With r²SCAN, we obtain for Pt3Ag [P-6m2] a volume of 15.7 Å³ per atom. Experiment gives Pt3Ag (Pm-3m) a volume of 14.83 Å³/atom (diffraction).

Calculations on Hg1 Mg1 Se2 [#156] with SevenNet-l3i5 (machine-learned potential) yield a volume of 29.0 Å³ per atom.

Calculations on Zr6PtSb2 [P-62m] with rev-vdW-DF2 yield a volume of 21.8 Å³ per atom.

With HSE, we obtain for Ag2 Mg1 S3 Se1 Sn1 [#8] a volume of 24.9 Å³ per atom.

Calculations on Bi1 Fe2 O8 Sb1 [#71] with r²SCAN yield a volume of 11.6 Å³ per atom.

Calculations on lanthanum scandate [#187] with PET-OMat-S+D3(BJ) (machine-learned potential) yield a volume of 18.6 Å³ per atom. Experiment gives LaScO3 (Pnma) a volume of 13.31 Å³/atom (diffraction).

With r²SCAN, we obtain for Co2 Cu1 Nb1 [#71] a volume of 12.2 Å³ per atom.

With AM05, we obtain for NiAs-type magnesium selenide [#194] a volume of 20.8 Å³ per atom.

With GGA-PBEsol, we obtain for Pb4 Sn1 Te5 [#166] a volume of 33.0 Å³ per atom.

With HSE, we obtain for Cr4 Ir3 Rh1 [#139] a volume of 12.6 Å³ per atom.

With HSEsol+SOC, we obtain for Ag2 As1 Ge4 Sb5 [#8] a volume of 27.9 Å³ per atom.

With SevenNet-0 (machine-learned potential), we obtain for Cd1 Mg1 S3 Zn1 [#160] (-1% uniaxial strain along [11-20]) a volume of 23.1 Å³ per atom.

Calculations on As1 Ga4 P1 Sb2 [#160] (at 4.5 GPa) with r2SCAN+rVV10 yield a volume of 23.4 Å³ per atom.

Calculations on Cu1 Mg4 Pd1 [#97] with DFT-LDA yield a volume of 17.5 Å³ per atom.

Calculations on Mg3 O4 Zn1 [#65] (at 2 GPa) with r²SCAN yield a volume of 9.3 Å³ per atom.

Calculations on IrAgSn4 [P4/mmm] with GGA-PBEsol yield a volume of 23.0 Å³ per atom.

Calculations on F6 Fe1 Ge1 [#148] with PET-OMat-S (machine-learned potential) yield a volume of 13.3 Å³ per atom.

With SevenNet-l3i5+D3(BJ) (machine-learned potential), we obtain for Au1 F4 Rh1 [#65] (remark: doubtful: it relaxed to a cell whose proportions differ from the given one's by over 8%) a volume of 16.3 Å³ per atom.

With r²SCAN, we obtain for Mn2 Sc1 Si2 [#139] (remark: doubtful) a volume of 14.7 Å³ per atom.

Calculations on Cr3 Rb3 S5 Se1 [#8] with MACE-MPA-0 (machine-learned potential) yield a volume of 22.5 Å³ per atom.

Calculations on BeCu2Br2Cl2 [Fmm2] with BEEF-vdW yield a volume of 23.5 Å³ per atom.

Calculations on Ca2 Na1 O1 P1 [#123] with r²SCAN yield a volume of 18.9 Å³ per atom.

With HSE, we obtain for Co9 Ta2 Ti1 [#164] (-1.5% biaxial strain in the (0001) plane) a volume of 11.1 Å³ per atom.

Calculations on Cr3Si-type V3Pt with rVV10 yield a volume of 14.1 Å³ per atom. When V3Pt (Pm-3n) is measured, the volume is 13.89 Å³/atom (diffraction).

With HISS, we obtain for V2W [P-3m1] a volume of 13.9 Å³ per atom.

With GGA-PBEsol, we obtain for Ba1 O3 Ta1 [#221] a volume of 13.5 Å³ per atom.

With DFT-LDA, we obtain for HfSi2C3 [P3m1] a volume of 11.7 Å³ per atom.

With r²SCAN, we obtain for Mg1 O2 Zn1 [#129] a volume of 9.5 Å³ per atom.

Calculations on Fe1 V3 [#223] (-0.75% biaxial strain in the (001) plane) with PET-OMat-S (machine-learned potential) yield a volume of 12.4 Å³ per atom.

With HSE, we obtain for Co3 Ga2 Mn1 [#10] (remark: doubtful: it relaxed to a cell whose proportions differ from the given one's by over 8%) a volume of 13.2 Å³ per atom.

Calculations on BaCa3Zn4Ge4 [C2/m] (-0.8% uniaxial strain along [001]) with GGA-PBEsol yield a volume of 22.4 Å³ per atom.

With SevenNet-l3i5 (machine-learned potential), we obtain for Li1 Na1 Nb2 S6 [#25] a volume of 27.3 Å³ per atom.